Band gap: theory against experiment

Zn3Ta2O8 (C2/c): calculated: DD-r²SCANH with spin-orbit coupling 6.48 eV; G0W0 from r²SCAN 5.89 eV; r²SCAN 4.26 eV; PBEsol 3.62 eV; an optimally tuned hybrid with spin-orbit coupling 6.21 eV; DD-RSH-CAM with spin-orbit coupling 6.84 eV; GW (G0W0 from r²SCAN) 5.81 eV; HSE06 5.46 eV | expt.: 4.5 eV (powder, UV-Vis diffuse reflectance)
Pb2MoO5 (C2/m): calculated: HSE06@PBE 3.94 eV; LDA 2.30 eV; revPBE 2.83 eV; DD-RSH-CAM with spin-orbit coupling 4.58 eV; r²SCAN 3.11 eV; HSE06 3.78 eV; PBEsol 2.68 eV; PBE 2.97 eV | expt.: 4.25 eV (single crystal, optical absorption edge)
V5O9 (P-1): calculated: r²SCANh 1.22 eV; r²SCAN 0.31 eV | expt.: 0.2 eV
LaNiPO (P4/nmm): calculated: HSE06 0.00 eV; r²SCAN 0.00 eV; r²SCAN+rVV10 0.00 eV | expt.: 0 eV (a metal, no gap)
CaPt3P (P4/nmm): calculated: PBEsol 0.00 eV; r²SCAN 0.00 eV; r²SCAN+rVV10 0.00 eV | expt.: 0 eV (antiperovskite-based tetragonal, a metal, no gap)
Cu3V2O8 (P-1): calculated: PBE0 4.21 eV; r²SCAN 0.74 eV; PBEsol+DMFT 2.14 eV; OFR2 0.34 eV; r²SCAN+U 1.72 eV; optB86b-vdW 0.00 eV; HISS 3.81 eV; HSE06 3.43 eV | expt.: 2.18 eV (powder, diffuse reflectance)
EuZn2As2 (P-3m1): calculated: r²SCAN+rVV10 0.00 eV; PBE+D3(BJ)+U 0.00 eV; HSE06 0.54 eV; PBE 0.00 eV; PBEsol 0.00 eV; r²SCAN 0.00 eV | expt.: 1.12 eV (single crystal, 300 K, absorption edge in infrared reflectivity and transmission); 1.12 eV (roughly, a direct gap, at 300 K, by infrared reflectivity and transmission, on a single crystal)
Sr2PbO4 (Pbam): calculated: evGW0@r²SCAN 2.78 eV; mBJ 2.64 eV; PBE 1.41 eV; r²SCAN 1.87 eV; LDA 1.44 eV; PBEsol 1.48 eV; HSE06 2.63 eV; GW (G0W0 from PBEsol) 2.47 eV | expt.: 1.75 eV (orthorhombic Pbam, powder, 300 K, UV-Vis diffuse reflectance)
Cs2NaVCl6 (Fm-3m): calculated: r²SCAN+rVV10 0.85 eV; r²SCAN 0.00 eV; LDA 0.00 eV; r²SCAN+U+rVV10 1.51 eV; HSE06 2.96 eV; PBEsol 0.00 eV | expt.: 2.64 eV (optical absorption)
Y2Cl3 (C2/m): calculated: r²SCAN 0.89 eV; HSE06 1.22 eV; GW (G0W0 from HSE06) 1.66 eV; PBE 0.74 eV; WC 0.67 eV; HSE06@PBE 1.26 eV; vdW-DF3-opt2 0.61 eV; G0W0 from r²SCAN 1.50 eV | expt.: 1.14 eV (optical gap, at room temperature, from optical reflectance, on a pressed powder)
FeNbO4 (P2/c): calculated: r²SCAN+U 2.90 eV | expt.: 2.04 eV (optical gap, monoclinic, powder, diffuse reflectance)
NpRh3 (Pm-3m): calculated: PBE 0.00 eV; r²SCAN 0.00 eV | expt.: 0 eV (a metal, no gap)